r2SCAN run on Ga2SiSe (space group I-42d, No. 122), [100], [001] shear strain component = +3% finished: onset of strong absorption (10 per μm) = 2.052 eV, reflectance at 589 nm = 40.81 %, refractive index at 589 nm = 4.453, extinction coefficient at 589 nm = 0.600, refractive index at 193 nm = 1.309, extinction coefficient at 193 nm = 2.567
HSE06 run on Rb2Ge2Se5 (space group P21/c, No. 14) finished: theoretical band gap = 2.93 eV
HSE06 run on Ni3PdFeCo3 (space group P4mm, No. 99) finished: magnetic moment = 1.49 μB/atom
MACE-MPA-0 (machine-learned potential) run on Cu7Pt3 (space group Amm2, No. 38) finished: shear modulus (Hill average) = 56.09 GPa, Young's modulus (Hill average) = 150.9 GPa, Poisson's ratio (Hill average) = 0.345, longitudinal speed of sound in a polycrystal = 4.268 km/s, transverse speed of sound in a polycrystal = 2.077 km/s, elastic Debye temperature = 294.3 K
PBEsol run on inverse perovskite InTi3N, under uniaxial strain of -2.4% in the [001] direction, other dimensions fixed finished: energy relative to the unstrained cell = 5.050 meV/atom, uniaxial stress, positive in tension = -5.349 GPa
PBEsol run on MgGeO3 (space group R32, No. 155) (remark: without LO-TO splitting) finished: highest zone-center phonon = 705 cm-1 [lab value: MgGeO3 (R-3): highest zone-centre phonon = 722 cm⁻¹ (powder, Raman and infrared spectroscopy)]
PBEsol run on α-MoHg2O4 finished: formation energy = -1.31 eV/atom
MACE-MPA-0 (machine-learned potential) run on Zr3MgP (space group Pm-3m, No. 221) finished: longitudinal speed of sound in a polycrystal = 5.373 km/s, transverse speed of sound in a polycrystal = 2.761 km/s, elastic Debye temperature = 321.2 K